Simulation summary

Crystal & Symmetry & System & experimental value & Method & Remark & Result \\
\hline
rhombohedral ScTlSe₂ & R3̄m, no. 166 & - & a = 3.937, c = 23.194 Å (powder) & DFT-HSE06 & - & lattice parameter a 3.962 Å; lattice parameter c 23.16 Å; mass density 6.445 g/cm3; ⟨d_NN⟩ 2.871 Å; mean nearest-neighbour (NN) distance of thallium for a coordination number of 6 3.293 Å \\
rhombohedral perovskite LaAlO₃ & - & K at the La position (K_La), 1/8 substitution & undoped LaAlO3 (R-3c): band gap 5.6 eV (single crystal, optical measurement) & DFT-PBEsol & - & theoretical widest gap in the density of states around E_F 3.923 eV; theoretical HOMO-LUMO energy gap ΔE_HL 0.000 eV \\
triclinic In₆AlSb₇ & P1, no. 1 & neutral vacancy on the In sublattice (V_In) (site 2 of 6), 28-site supercell, all Δμ = 0 relative to the elemental phases & - & OFR2 & doubtful: it includes the strain energy of another functional's geometry & E_form 2.7 eV \\
monoclinic Zr₂CoGe₂ & C2/m, no. 12 & - & - & r²SCAN+rVV10 & - & formation energy from the elements -0.8 eV/atom \\
InGaSe2 & Imm2 & sheet, 1 layer & - & r²SCAN+D3(BJ) & - & valence band maximum below the vacuum level 6.0 eV \\
trigonal Sn₂S₃Te & P3m1, no. 156 & neutral Sn self-interstitial (Snᵢ), 24-site supercell, all Δμ = 0 relative to the elemental phases & - & SCAN & doubtful: it includes the strain energy of another functional's geometry & E_form 0.3 eV \\
ZnGa3Al12 & P4/mmm & neutral Al vacancy (site 2 of 5), 32-atom cell, from the pure elements & - & DFT-r2SCAN & doubtful & E_form 0.1 eV \\
hexagonal CaRu₆P₄ & P6̄m2, no. 187 & S at the P position (S_P) (9-fold site), 1/12 substitution & - & r²SCAN+rVV10 & - & energy of substitution 1.4 eV \\